Q: What does DFT-r2SCAN give for Ta2FeB2 (P4/mbm)?
A: The calculated Eg is 0.00 eV.

Task: estimate the HSEsol result for Sn4AuRb3 (Pmmn).
Answer: calculated Eg 0.85 eV

Task: estimate the DFT-HSE06 result for Ca2InSbO6 (R3).
Answer: calculated Eg 3.95 eV
Measurements on Ca2InSbO6 (P21/c) find a band gap of 4.5 eV (powder, diffuse reflectance).

Task: estimate the DFT-r2SCAN result for TiMgLa2O6 (P2_1/c) (spin polarisation off).
Answer: calculated Eg 3.68 eV

Q: What does DFT-HSE06 give for MgBa2B6O12 (R-3)?
A: The calculated Eg is 7.19 eV.
Experimentally, it has an optical gap of 6.97 eV (single crystal, UV transmission cut-off).

Task: estimate the an optimally tuned hybrid with spin-orbit coupling result for AlCdAgTe3 (C222_1).
Answer: calculated Eg 2.07 eV

Q: What does DFT-HSE06 give for V3Si2O8 (Cmce)?
A: The calculated Eg is 1.77 eV.

Q: What does DFT-r2SCAN give for α-Ca3N2 (spin polarisation off)?
A: The calculated Eg is 1.54 eV.
As measured, Ca3N2 (α, anti-bixbyite, Ia-3) has a band gap of 1.55 eV.

Q: What does r²SCAN+U+rVV10 give for CaCo4Te4O12Br2 (C2/c)?
A: The calculated Eg is 3.10 eV.

Task: estimate the DFT-HSE06 result for ZrNa2Ge2O7 (P-1).
Answer: calculated Eg 5.68 eV

Task: estimate the r²SCANh result for Na2UO4 (Pccn).
Answer: calculated Eg 3.37 eV

Q: What does r²SCAN+rVV10 give for Ag3TeS (P-1)?
A: The calculated Eg is 0.00 eV.

Q: What does DFT-r2SCAN give for Mn5GeSi2 (Amm2)?
A: The calculated Eg is 0.00 eV.

Q: What does DFT-HSE06 give for HgTl2SiTe4 (I-42m)?
A: The calculated Eg is 0.88 eV.

Q: What does DFT-HSE06 give for AuTlS2 (P4/mbm)?
A: The calculated Eg is 0.59 eV.

Q: What does GW (G0W0 from HSE06) give for GaBiS3 (P2_1/m)?
A: The calculated Eg is 2.61 eV.